First-principles data

formula; symmetry; system; method; remark; result; experimental value
Ni2Pd2SiGe3; Pm; (001) biaxial strain, ε = +1.5%; DFT (LDA); -; calculated VBM–CBM gap 0.00 eV; -
L10 ZnPt; P4/mmm; (001) biaxial strain, ε = -1.2%; DFT-PBEsol; -; "electronic DOS in a window of about ±0.2 eV centered on the Fermi energy 0.225 states/eV per atom; ⟨v_F⟩ 11.44 10⁵ m/s; energy difference ΔE with respect to the unstrained lattice 2.326 meV atom⁻¹; ⟨σ_∥⟩ (tension positive) -2.329 GPa"; -
NiPtGe; Pm; -; WC; doubtful: it includes the strain energy of another functional's geometry; ΔE_f -0.29 eV atom⁻¹; -
MnMoP2; P-3m1; -; DFT (LDA); -; atomic volume 12.9 A^3/atom; -
CdZnSeTe; P3m1; -0.8% uniaxial strain along [11-20]; Stillinger-Weber (force field); -; atomic volume 28.0 A^3/atom; -
ordered Sn0.25Si0.75O2; Immm; -; MACE-MPA-0 (machine-learned potential); -; "G_Hill 150.3 GPa; modulus of elasticity (Hill average) 375.1 GPa; ν_VRH 0.248; aggregate compressional wave velocity V_P 9.494 km s⁻¹; transverse sound velocity v_t of the polycrystalline aggregate 5.496 km s⁻¹; θ_D from the mean sound velocity 866.6 K"; -
RuNbN2; P4/mmm; at 9 GPa; DFT-PBEsol; -; "electronic DOS in a window of about ±0.2 eV centered on the Fermi energy 0.523 states/eV per atom; ⟨v_F⟩ 4.091 10⁵ m/s"; -
D022 VAl3; I4/mmm; +1.2% biaxial strain in the (001) plane; DFT-PBEsol; -; atomic volume 14.7 A^3/atom; -
Si4CGe3; Pm; -; DFT-PBE; -; calculated VBM–CBM gap 0.00 eV; -
cubic BaZrO3; Pm-3m; on the lattice of SrZrO3; DFT-PBEsol; -; electron effective mass 0.47 m_e; -
Ga2Sc2YN5; R3m; keeping the YSc2In2N5 lattice; DFT-PBE; -; calculated smallest valence-to-conduction band gap at the same k-point 1.585 eV; -
LaYCl6; P-6; (0001) biaxial strain, ε = +1%; DFT-r2SCAN; -; calculated VBM–CBM gap 4.46 eV; -
scandium orthoaluminate (ScAlO3); C2/m; -1% strain applied along the [010] axis; DFT-PBE; -; atomic volume 10.6 A^3/atom; unstrained ScAlO3 (Pnma): volume 9.30 Å³/atom (diffraction)
TaNiAl2; I-4m2; -3% uniaxial strain along [001]; MACE-MPA-0 (machine-learned potential); -; atomic volume 14.6 A^3/atom; -
Pb2SeCTe5; P3m1; keeping the Ge2SeCTe5 lattice; rVV10; doubtful: the result may have an error that comes from the set-up or the analysis; average Pb-site bond length (first coordination sphere) 3.125 Å; -
BeZn3S4; P3m1; -; PET-MAD-S 1.6+D3(BJ) (machine-learned potential); -; elastic stiffness coefficient c44 32.90 GPa; -
ordered Mo0.5W0.5O3; P4mm; (001) biaxial strain, ε = +1.5%; DFT-PBEsol; doubtful: the gap is so narrow that the bands may be crossed or inverted; calculated smallest valence-to-conduction band gap at the same k-point 0.139 eV; -
TiHfLaNaO6; F-43m; -; DFT-PBE; doubtful; m_h* (harmonic average over directions) 1.445 m_e; -
Cd2SeTe; R3m; +3% biaxial strain in the (0001) plane, other dimensions held; bond-order (force field); -; "energy difference ΔE with respect to the unstrained lattice 17.16 meV atom⁻¹; ⟨σ_∥⟩ (tension positive) 2.753 GPa"; -
fluorite cadmium difluoride; Fm-3m; -; LDA+U; -; atomic volume 12.5 A^3/atom; volume 13.03 Å³/atom (diffraction)
ordered TlCl0.5I0.5; Amm2; -; DFT-PBEsol; -; m_h* (harmonic average over directions) 0.332 m_e; -
Ni2Pd2GeSi3; Pm; [001] axis strained by +1.5%, remaining dimensions unchanged; MACE-MPA-0 (machine-learned potential); -; "energy difference ΔE with respect to the unstrained lattice 2.082 meV atom⁻¹; uniaxial stress (tension positive) 3.159 GPa"; -
Ga2Th; P6/mmm; -; DFT-PBEsol; -; "length of lattice vector a 4.220 Å; lattice parameter c 4.192 Å; D_calc 9.542 g/cm^3; ⟨d_NN⟩ 2.696 Å; minimum distance from Ga to its nearest neighbors 2.436 Å; first-shell Ga bond distance (max.) 2.436 Å"; a = 4.249, c = 4.253 Å (diffraction)
LuScAl2O6; P3m1; -; SevenNet-l3i5 (machine-learned potential); -; atomic volume 11.9 A^3/atom; -
LiNbO3-type lithium metatantalate; -; -; DFT-PBEsol; -; lowest q = 0 optical phonon frequency ν_opt (minus sign if imaginary) 139.9 cm⁻¹; -
Ni9Ga3C; P4/mmm; +1.5% biaxial strain in the (001) plane; DFT-PBE; -; atomic volume 11.4 A^3/atom; -
TaNb2B2; P4/mbm; -; vdW-DF-C09; -; electronic DOS in a window of about ±0.2 eV centered on the Fermi energy 0.272 states/eV per atom; -
LiKTe; P4/nmm; (001) biaxial strain, ε = -1.5%; HSEsol; -; calculated smallest valence-to-conduction band gap at the same k-point 3.273 eV; -
Ni8CoFe2Mn; P4mm; -; DFT-r2SCAN; -; magnetic moment 1.41 Bohr magnetons per atom; -
Mg2CdPb; Pmm2; -; MACE-MPA-0 (machine-learned potential); -; "G_Hill 7.76 GPa; modulus of elasticity (Hill average) 21.71 GPa; ν_VRH 0.399; aggregate compressional wave velocity V_P 2.709 km s⁻¹; transverse sound velocity v_t of the polycrystalline aggregate 1.112 km s⁻¹; θ_D from the mean sound velocity 129.3 K"; -
IrLaBa2O6; R-3; -; DFT-HSE06; -; largest local spin magnetic moment μ_spin 1.295 μB; -
zinc silicon nitride (ZnSiN2); P3m1; -; PET-MAD-S 1.6 (machine-learned potential); -; elastic stiffness coefficient c44 83.50 GPa; -